Calculated properties

With LDA, we obtain for the (110) surface of Li2GaPTe (P4/mmm) (7.6 Å film) a work function of 4.7 eV. Calculations on indium(III) antimonide-I(110) (11.5 Å thick film) with LAK yield an electron affinity of 3.8 eV. In the lab, the (110) surface of InSb (F-43m) shows an electron affinity of 4.59 eV (single crystal, (110) face, photoelectric threshold minus gap). Calculations on a neutral Nb vacancy in NbVC2 (R-3m) (28-atom cell, from the pure elements) with r²SCAN (remark: doubtful: it includes the strain energy of another functional's geometry) yield a defect formation energy of 4.1 eV. Calculations on a (10-10) film of Ti2Ga (approximately 8 Å thick) with PBE yield a density of states within about 0.2 eV of the Fermi level of 1.591 states/eV per atom. With PBE, we obtain for the (11-20) surface of Ga2AlSb3 (P3m1) (4.4 Å film) an electron affinity of 3.8 eV. With PBE, we obtain for a neutral Al-on-Ga antisite defect in a sheet of InGa2Al3Te6 (36-atom supercell) a height between the outermost atoms of 5.186 Å, a mean outward shift of the defect site's first shell of neighbours of 0.014 Å and a largest shift of a host atom of 0.048 Å. Calculations on Ni (nickel) (Fm-3m) with PBE yield a density of states within about 0.4 eV of the Fermi level of 1.533 states/eV per atom, a spin polarisation near the Fermi level of -71.62 % and a largest spin moment on one atom of 0.691 μB. Experimentally, it has an ordered moment of 0.62 μB (for Ni, neutron scattering). With GW (G₀W₀@PBE), we obtain for ferroelectric LiNbO3 (R3c) a calculated band gap of 5.0 eV. In experiments on it, the band gap is 4.0 eV (approximate).